| compound | symmetry | case | method | remark | heat of formation [eV per atom] | observed |
|---|---|---|---|---|---|---|
| Au₃Rb₂CsAs₂ | R-3m, no. 166 | - | r²SCAN | - | -0.6 | - |
| GeHfO₃ | R3m, no. 160 | - | PBEsol | - | -2.6 | - |
| Ir₃SiGe | P2/m, no. 10 | 1 + 1 superlattice | HSE06 | doubtful: it includes the strain energy of another functional's geometry | -0.6 | - |
| Mg2TaPd3 | P4/mmm | - | LDA | doubtful: it includes the strain energy of another functional's geometry | -0.6 | - |
| TiCo | Pm-3m | - | RPA@PBEsol | doubtful: it includes the strain energy of another functional's geometry | -0.3 | formation enthalpy = -82.6 kJ/mol (298 K, direct synthesis calorimetry) |
| HgGeBiSb | I2₁2₁2₁, no. 24 | 1 + 1 superlattice | BLYP | doubtful: it includes the strain energy of another functional's geometry | 0.1 | - |
| GaInSe₂ | - | freestanding sheet | MACE-MPA-0+D3(BJ) (machine-learned potential) | - | -0.5 | - |
| Al₄Co₆NiFe | Pmmm, no. 47 | 1 + 1 superlattice | r2SCAN-L | doubtful: it includes the strain energy of another functional's geometry | -0.4 | - |
| Ti₃Hf₃Te₄Se₂ | R32, no. 155 | 1 + 1 superlattice | PET-MAD-S 1.6 (machine-learned potential) | - | -0.9 | - |
| Hf6PtPd | Pm-3 | - | r²SCAN | - | -0.4 | - |
| Hf₄C | Pm-3m, no. 221 | - | BEEF-vdW | - | -0.3 | - |